Simulation summary

GLLB-SC predicts that MgZnSeS (space group P1) (+2.4% biaxial strain in the (001) plane) has a theoretical energy band gap of 3.4 eV.

DFT (r2SCAN) gives Si2 Ta1 Zn1 (space group P4/mmm) (fixed TaZnAl2 cell) a theoretical energy band gap of 0.0 eV.

TM predicts that TiNbGe4 (space group F222) has a theoretical energy band gap of 0.0 eV.

DFT (LDA) gives Ge1 Si8 Sn1 (space group Cm) a theoretical energy band gap of 0.3 eV.

HSEsol gives Cu2 Hf3 (space group I4/mmm) (at 4 GPa) a theoretical energy band gap of 0.0 eV.

PBEsol+DMFT predicts that Ag1 Pd1 Zr1 (space group I4mm) has a theoretical energy band gap of 0.0 eV.

HSEsol predicts that silicon carbide (SiC) (space group P3m1) (-1.5% (11-20) biaxial strain) has a theoretical energy band gap of 2.4 eV. When unstrained SiC (α, P63mc) is measured, the band gap is 3.0 eV (300 K).

BLYP gives Mg2PN3 (space group Cmc21) (+1% uniaxial strain along [001]) a theoretical energy band gap of 3.7 eV. Experiment gives unstrained Mg2PN3 (Cmc21) a band gap of 5.3 eV (powder, N K-edge X-ray emission and absorption spectroscopy).